Simulation summary

Formula, Space group, Theory, Volume [Å³/atom], lab value
monoclinic BiBO3, "Cc, no. 9", hybrid DFT (HSE06), 13.0, BiBO3 (P21/c): volume 13.07 Å³/atom (diffraction)